First-principles data

trigonal In2Ga2P3As [P3m1, No. 156] by r2SCAN0 → calculated energy gap 1.78 eV
hexagonal Bi2Ge3O9 [P6_3/m, No. 176], -3.6% equibiaxial strain in (11-20), other strain components zero by HSE06+D3(BJ) → calculated energy gap 4.44 eV
VMoB [Cmcm] by BEEF-vdW → calculated energy gap 0.00 eV
InGaS3 [Cmc21], +1% uniaxial strain along [001], other dimensions held by TASK → calculated energy gap 2.96 eV [measured: unstrained InGaS3 (P61): band gap = 2.73 eV (imaging spectroscopic ellipsometry)]
tetragonal Ta2Ti2WRu3 [P4mm, No. 99] by rMS-RPBEl → calculated energy gap 0.00 eV
tetragonal Ba2Sc2O5 [P4/mmm, No. 123], under 9 GPa by HSE06 (remark: doubtful: two programs disagree under PBEsol) → calculated energy gap 3.07 eV
triclinic C4H12F4O2S2Pb2 [P-1, No. 2], under 4.5 GPa by HSE06 → calculated energy gap 5.10 eV
trigonal ordered HgS0.125Se0.875 [P3m1, No. 156] by PBEsol → calculated energy gap 0.00 eV
orthorhombic CH3Cl3Sn [Pnma, No. 62], under 4 GPa by DSH → calculated energy gap 6.37 eV
MnP-type NiSi [Pnma], +6.75% shear strain between [001] and [010] by PBEsol+DMFT → calculated energy gap 0.00 eV [measured: unstrained NiSi (Pnma): band gap = 0 eV (metallic, no gap)]
trigonal Mg2Zn4S5Te [P3, No. 143] by HSE06 → calculated energy gap 3.38 eV
tetragonal Nb5Mo [P4/mmm, No. 123] by HSE06 → calculated energy gap 0.00 eV
monoclinic C5H10N2O5 [C2/c, No. 15], under 1 GPa by evGW0@r2SCAN → calculated energy gap 8.56 eV
rhombohedral ordered PbS0.25Te0.75 [R-3m, No. 166], +3% equibiaxial strain in (0001), other strain components zero by SCAN → calculated energy gap 0.70 eV
SnSe2 [P21/c] by HSE06+D3 → calculated energy gap 2.28 eV [measured: SnSe2 (P-3m1): band gap = 1.2 eV (300 K, optical absorption)]
tetragonal TiTa2Mo [P4/mmm, No. 123] by r2SCAN → calculated energy gap 0.00 eV